tetragonal ScLa₂Ga₃ (space group P4/mmm)
functional: r2SCAN
density of states within about 0.2 eV of the Fermi level: 0.543 states/eV per atom
shear modulus (Hill average): 32.79 GPa
Young's modulus (Hill average): 83.84 GPa
elastic constant C11: 83.29 GPa
elastic constant C12: 53.95 GPa
elastic constant C13: 47.71 GPa

monoclinic ordered Si₀.₇₅Ge₀.₂₅S (space group Cm)
functional: r2SCAN+D3(BJ)
bulk modulus: 31 GPa

Cu2MgTiS2Se2 (space group Fmm2)
functional: HSE06
lowest optical phonon at the zone centre (negative if imaginary): 57.57 cm⁻¹

Cu3Sn (space group Pm-3m)
functional: PBEsol
volume: 13.8 Å³ per atom
measured: Cu3Sn (Cmcm): volume 14.27 Å³/atom (293 K, diffraction)

SnMgSe2 (space group P63mc), +1.6% uniaxial strain along [1-100], other dimensions held
functional: r2SCAN+rVV10
energy relative to the unstrained cell: 1.225 meV/atom
uniaxial stress, positive in tension: 0.861 GPa

monoclinic SrSn₅Te₆ (space group C2/m)
functional: WC
mean electron mass: 0.12 electron masses

Bi4SOSe2Cl4 (space group Cm), +1.5% uniaxial strain along [001]
functional: HSE06+D3(BJ)
calculated smallest direct gap: 2.319 eV

tetragonal Ti₂FeH₂ (space group I4/mmm)
functional: r2SCAN
volume: 9.4 Å³ per atom

monoclinic Zn₄Al (space group C2/m)
functional: PET-MAD-S 1.6 (machine-learned potential)
energy of formation: 0.02 eV per atom

tetragonal AgSn₂ (space group I4/mcm)
functional: WC
density of states within about 0.2 eV of the Fermi level: 0.389 states/eV per atom

rhombohedral Al₂GaP₃ (space group R3)
functional: r2SCAN
energy of formation: -0.67 eV per atom

orthorhombic AgMg₃Zn₂ (space group Amm2)
functional: MACE-MPA-0 (machine-learned potential)
shear modulus (Hill average): 18.87 GPa
Young's modulus (Hill average): 50.10 GPa
highest zone-centre vibration of the computed cell: 256.4 cm⁻¹
energy of mixing from AgZn5 and AgMg5 in the P-62m structure: -50.12 meV/atom
Poisson's ratio (Hill average): 0.328
longitudinal speed of sound in a polycrystal: 3.952 km/s

monoclinic InAl₂GaO₆ (space group Cm)
functional: r2SCAN
volume: 10.8 Å³ per atom

cubic MgZrFe₄ (space group F4̄3m)
functional: r2SCAN
net moment: 1.31 μB per atom

tetragonal LaRu₂As₂ (space group I4/mmm)
functional: r2SCAN+SOC
calculated band gap: 0.00 eV
measured: band gap 0 eV (a metal, no gap)

tetragonal Zr₆WPt (space group I4/mmm), -1.6% uniaxial strain along [110]
functional: HSE06
volume: 20.5 Å³ per atom

tetragonal Ti₂Pt₂PbSi (space group P4̄m2)
functional: HSE06
remark: doubtful
mean electron mass: 1.64 electron masses

orthorhombic Ti₃TaNb₂W₃Al₃ (space group Imm2), +2% biaxial strain in the (001) plane
functional: PET-OMat-S+D3(BJ) (machine-learned potential)
lowest optical phonon at the zone centre (negative if imaginary): 57.94 cm⁻¹

tetragonal CdIrZn₂ (space group I4̄m2)
functional: r2SCAN-L
calculated band gap: 0.00 eV

tetragonal IrWO₄ (space group I4₁md)
functional: r2SCAN
remark: doubtful
density of states within about 0.4 eV of the Fermi level: 0.126 states/eV per atom
largest spin moment on one atom: 0.585 μB

monoclinic ordered PbGe₀.₂₅Sn₀.₇₅ (space group Cm)
functional: HSE06
lowest optical phonon at the zone centre (negative if imaginary): 16.87 cm⁻¹

monoclinic Cu₃AgIn (space group Cm), at 20 GPa
functional: r2SCAN
volume: 12.9 Å³ per atom

tetragonal La₂O₂Se (lanthanum oxyselenide) (space group I4/mmm), +0.5% biaxial strain in the (001) plane
functional: HSE06
calculated smallest direct gap: 3.604 eV

orthorhombic CdHg₃ZnSe₅ (space group Imm2), at 8 GPa
functional: r2SCAN
lowest optical phonon at the zone centre (negative if imaginary): -29.18 cm⁻¹